Crystal & Space group & Case & Method & Remark & Theoretical smallest direct gap [eV] & measured \\
\hline
SSeSn & #10 & 2D sheet, number of layers: 2 & PBE0 & - & 2.366 & - \\
epsilon-bismuth(III) oxide (001) surface & - & film thickness 8.4 Å & PBEsol & - & 1.736 & bulk Bi2O3 (β, tetragonal, P-421c): band gap = 2.58 eV \\
stishovite (silica) & - & (100) facet, film thickness 10.6 Å & PBE0@PBE & - & 7.275 & bulk SiO2 (P42/mnm): optical gap = 8.75 eV (single crystal, 290 K, optical absorption threshold) \\
AgInTe2 & I-42d & (110) surface, 4.5 Å film & HSE06@PBE & - & 2.327 & bulk AgInTe2 (I-42d): smallest direct gap = 1.12 eV (300 K, absorption) \\
bismuth tellurochloride & #186 & 2D sheet, number of layers: 3 & LDA & - & 0.291 & BiTeCl (P63mc): band gap = 0.77 eV (an absorption edge that doping may raise slightly, at 5 K, by infrared transmission, on thin flakes) \\
MgO₄Zn₃ (010) surface & #8 & film thickness 6.5 Å & PBE+D3(BJ) & - & 1.852 & MgO4Zn3 (alloy, P63mc): band gap = 3.83 eV (film, optical absorption) \\
GeHgSe₂ (100) surface & #31 & film thickness 7.8 Å & PBE & - & 0.506 & - \\
Al₂As₅BIn₂ (010) surface & #8 & film thickness 7.9 Å & HSE06@PBE & - & 1.469 & - \\
STeW & #12 & 2D sheet, 1 ML & vdW-DF2 & - & 1.148 & - \\
MgO₂Zn (112̄0) surface & #156 & film thickness 8.2 Å & LDA & - & 2.076 & MgO2Zn (alloy, P63mc): band gap = 4.5 eV (film) \\
GeN₄Sn₂ & #11 & - & PBEsol & - & 0.542 & - \\
As₃GaIn₂ (112̄0) surface & #156 & film thickness 4.3 Å & HSE06 & - & 2.311 & - \\
Be₃CdS₃Se (112̄0) surface & #160 & film thickness 9.0 Å & HSE03 & - & 2.813 & - \\
zinc-blende SiGe & F-43m & (110) surface, 7.8 Å film, hydrogen-capped & PBE0@PBE & - & 2.494 & - \\
HfPt₂Se₆ & #12 & - & LDA & doubtful: the gap is so narrow that the bands may be crossed or inverted & 0.515 & - \\
wurtzite gallium nitride (101̄0) surface & - & film thickness 8.4 Å & PBE0@PBE & - & 3.382 & bulk GaN (wurtzite, P63mc): band gap = 3.4 eV (at Γ) \\